{"compound": "CuZnP2O7", "space_group": "C2", "method": "r2SCAN+U", "largest atomic moment [μB]": 0.77, "magnetisation [T]": 0.00, "lead of parallel spins over the best other order [meV per magnetic atom]": -4}
{"compound": "AlTi4Se4S4", "space_group": "F-43m", "method": "r²SCAN", "largest atomic moment [μB]": 0.53, "magnetisation [T]": 0.00, "lead of parallel spins over the best other order [meV per magnetic atom]": -8}
{"compound": "Sr4V3O10", "space_group": "I4/mmm", "method": "r²SCAN", "remark": "the magnetic order is undecided", "largest atomic moment [μB]": 0.86, "size of the spin polarisation at Fermi level [%]": 98}
{"compound": "VLaOTe2", "space_group": "C2/m, no. 12", "method": "r2SCAN+rVV10", "largest atomic moment [μB]": 2.17, "magnetisation [T]": 0.23, "size of the spin polarisation at Fermi level [%]": 81, "lead of parallel spins over the best other order [meV per magnetic atom]": 5}
{"compound": "Ga3Fe2", "space_group": "P-3m1, no. 164", "method": "r²SCAN", "remark": "the magnetic order is undecided", "largest atomic moment [μB]": 2.44, "magnetisation [T]": 0.00, "size of the spin polarisation at Fermi level [%]": 0.00, "lead of parallel spins over the best other order [meV per magnetic atom]": -2}
{"compound": "MnCeLi2O4", "space_group": "I-4m2, no. 119", "method": "r2SCAN+U", "largest atomic moment [μB]": 4.20, "magnetisation [T]": 0.00, "lead of parallel spins over the best other order [meV per magnetic atom]": -33}
{"compound": "RhPt3", "space_group": "I4/mmm", "method": "r²SCAN", "largest atomic moment [μB]": 0.98, "magnetisation [T]": 0.40, "size of the spin polarisation at Fermi level [%]": 7, "lead of parallel spins over the best other order [meV per magnetic atom]": 48}
{"compound": "CoMn3Si4", "space_group": "R3, no. 146", "method": "r²SCAN", "largest atomic moment [μB]": 2.10, "magnetisation [T]": 0.79, "size of the spin polarisation at Fermi level [%]": 58, "lead of parallel spins over the best other order [meV per magnetic atom]": 34}
{"compound": "V2Mg2CuO8", "space_group": "P21/c, no. 14", "method": "r2SCAN+U", "remark": "the magnetic order is undecided", "largest atomic moment [μB]": 0.71, "magnetisation [T]": 0.08, "lead of parallel spins over the best other order [meV per magnetic atom]": 0.0}
{"compound": "Li3Co3Ti6O16", "space_group": "P21", "method": "r²SCAN", "largest atomic moment [μB]": 2.37, "magnetisation [T]": 0.00, "lead of parallel spins over the best other order [meV per magnetic atom]": -2}
{"compound": "Ni2ZnO4", "space_group": "I41/a, no. 88", "method": "GGA-PBEsol", "remark": "the magnetic order is undecided", "largest atomic moment [μB]": 0.74, "magnetisation [T]": 0.34, "size of the spin polarisation at Fermi level [%]": 95, "lead of parallel spins over the best other order [meV per magnetic atom]": 2}
{"compound": "WFeO4Cl", "space_group": "P4/nmm, no. 129", "method": "HSE06+D3", "largest atomic moment [μB]": 3.97, "magnetisation [T]": 0.00, "lead of parallel spins over the best other order [meV per magnetic atom]": -22}
{"compound": "WNiCa2O6", "space_group": "P21/c, no. 14", "method": "r2SCAN+U", "largest atomic moment [μB]": 1.71, "magnetisation [T]": 0.00, "lead of parallel spins over the best other order [meV per magnetic atom]": -10, "observed": "ordered moment 1.94 μB (for Ni, 10 K, neutron powder diffraction)"}
{"compound": "La3SiN", "space_group": "Pnma", "method": "r²SCAN", "largest atomic moment [μB]": 0.07, "magnetisation [T]": 0.06, "size of the spin polarisation at Fermi level [%]": 6}
{"compound": "AlCoFe6", "space_group": "P4/mmm, no. 123", "method": "r²SCAN", "largest atomic moment [μB]": 2.81, "magnetisation [T]": 2.15, "size of the spin polarisation at Fermi level [%]": 22, "lead of parallel spins over the best other order [meV per magnetic atom]": 202}
{"compound": "MnRu3Si8", "space_group": "C2/m", "method": "r²SCAN", "largest atomic moment [μB]": 1.43, "magnetisation [T]": 0.00, "lead of parallel spins over the best other order [meV per magnetic atom]": -8}
{"compound": "NiMgSc4", "space_group": "F-43m, no. 216", "method": "r²SCAN", "remark": "the magnetic order is undecided", "largest atomic moment [μB]": 0.21, "magnetisation [T]": 0.13, "size of the spin polarisation at Fermi level [%]": 6}
{"compound": "RuSnBa3O7", "space_group": "I4mm, no. 107", "method": "r²SCAN", "remark": "the magnetic order is undecided", "largest atomic moment [μB]": 1.16, "magnetisation [T]": 0.14, "size of the spin polarisation at Fermi level [%]": 90, "lead of parallel spins over the best other order [meV per magnetic atom]": 0.0}
{"compound": "CoC6H2O4N2·4H2O", "space_group": "P-1, no. 2", "method": "r2SCAN+rVV10", "largest atomic moment [μB]": 2.60, "magnetisation [T]": 0.00, "lead of parallel spins over the best other order [meV per magnetic atom]": -3}
{"compound": "SnTi4", "space_group": "P21/m, no. 11", "method": "r²SCAN", "remark": "the magnetic order is undecided", "largest atomic moment [μB]": 0.94, "magnetisation [T]": 0.10, "size of the spin polarisation at Fermi level [%]": 19}
{"compound": "AlVMn2", "space_group": "Fm-3m, no. 225", "method": "r²SCAN", "largest atomic moment [μB]": 3.29, "magnetisation [T]": 0.88, "size of the spin polarisation at Fermi level [%]": 12, "observed": "ordered moment 1.5 μB (L21, for Mn, 298 K, neutron powder diffraction), saturation moment per atom 0.455 μB (L2_1)"}
{"compound": "dorallcharite (TlFe3S2O14H6)", "method": "r2SCAN+U", "remark": "the magnetic order is undecided", "largest atomic moment [μB]": 4.05, "magnetisation [T]": 0.21, "lead of parallel spins over the best other order [meV per magnetic atom]": -71}
{"compound": "Co3Fe2Ge", "space_group": "P-3m1, no. 164", "method": "r²SCAN", "largest atomic moment [μB]": 3.16, "magnetisation [T]": 1.83, "size of the spin polarisation at Fermi level [%]": 39, "lead of parallel spins over the best other order [meV per magnetic atom]": 106}
{"compound": "Co4Mn3Ge", "space_group": "R-3m, no. 166", "method": "r²SCAN", "largest atomic moment [μB]": 3.12, "magnetisation [T]": 1.65, "size of the spin polarisation at Fermi level [%]": 96.4, "lead of parallel spins over the best other order [meV per magnetic atom]": 13}
{"compound": "Tc2Ca3O7", "space_group": "Cmc21, no. 36", "method": "HSE", "largest atomic moment [μB]": 1.64, "magnetisation [T]": 0.00, "lead of parallel spins over the best other order [meV per magnetic atom]": -155}
{"compound": "Cu3Mo2O10H2", "space_group": "P-1, no. 2", "method": "r2SCAN+U", "remark": "the magnetic order is undecided", "largest atomic moment [μB]": 0.75, "magnetisation [T]": 0.17, "lead of parallel spins over the best other order [meV per magnetic atom]": 0.0}
{"compound": "V12Sr16O39", "space_group": "P1, no. 1", "method": "r2SCAN+U", "remark": "the magnetic order is undecided", "largest atomic moment [μB]": 1.31, "magnetisation [T]": 0.028, "lead of parallel spins over the best other order [meV per magnetic atom]": -8}
{"compound": "Bi5Ru2O12", "space_group": "C2/m", "method": "r²SCAN", "largest atomic moment [μB]": 1.24, "magnetisation [T]": 0.00, "lead of parallel spins over the best other order [meV per magnetic atom]": -76}
{"compound": "antiperovskite MgCo3C", "space_group": "Pm-3m", "method": "r²SCAN", "largest atomic moment [μB]": 1.23, "magnetisation [T]": 0.00, "size of the spin polarisation at Fermi level [%]": 0.00, "lead of parallel spins over the best other order [meV per magnetic atom]": -34}
{"compound": "BaV3O8", "space_group": "P21/m", "method": "r2SCAN+U+rVV10", "largest atomic moment [μB]": 0.68, "magnetisation [T]": 0.00, "lead of parallel spins over the best other order [meV per magnetic atom]": -2}
{"compound": "orthorhombic perovskite scandium chromite", "method": "r2SCAN+U", "largest atomic moment [μB]": 2.36, "magnetisation [T]": 0.00, "lead of parallel spins over the best other order [meV per magnetic atom]": -14, "observed": "ordered moment 2.7 μB (for Cr, 1.5 K, neutron powder diffraction)"}
{"compound": "Co3Mo3C", "space_group": "Fd-3m, no. 227", "method": "r²SCAN", "largest atomic moment [μB]": 1.91, "magnetisation [T]": 0.80, "size of the spin polarisation at Fermi level [%]": 13, "lead of parallel spins over the best other order [meV per magnetic atom]": 68}